Simulation summary

compound & space group & case & method & remark & result & expt. \\
\hline
cubic Ag$_3$AsSe$_4$ & P-43m & - & hybrid DFT (HSE06) & - & cell volume per atom 26.6 A^3/atom & - \\
rhombohedral Al$_5$AsSb$_4$ & R3m & +1% axial strain in the [1-100] direction & hybrid DFT (HSE06) & - & cell volume per atom 28.2 A^3/atom & - \\
orthorhombic InSb (indium antimonide) & Cmcm & +1.2% (010) biaxial strain & DFT (PBEsol) & doubtful: it relaxed to a cell whose proportions differ from the given one's by over 8% & cell volume per atom 27.5 A^3/atom & unstrained InSb (F-43m): volume = 33.98 Å³/atom (diffraction) \\
orthorhombic ZnCdHg$_2$SeTe$_3$ & Pmm2 & - & PET-OMat-S (machine-learned potential) & - & formation energy -0.32 eV per atom & - \\
monoclinic ScAlNb$_2$O$_8$ & P2 & - & DFT (r2SCAN) & - & cell volume per atom 10.9 A^3/atom & - \\
chalcopyrite-type zinc silicon phosphide & - & -1% axial strain in the [110] direction & DFT (PBEsol) & doubtful & ε(0) 12.5 & unstrained ZnSiP2 (I-42d): static permittivity = 11.52 (average over crystal directions) \\
Ca2HgNBi & P4/mmm & - & DFT (PBEsol) & - & lowest zone-centre optic mode frequency (negative when imaginary) 41.94 cm-1 & - \\
monoclinic Cu$_3$In$_2$FeS$_6$ & C2 & - & PBEsol+SOC & not the ground state & calculated energy gap 0.00 eV & - \\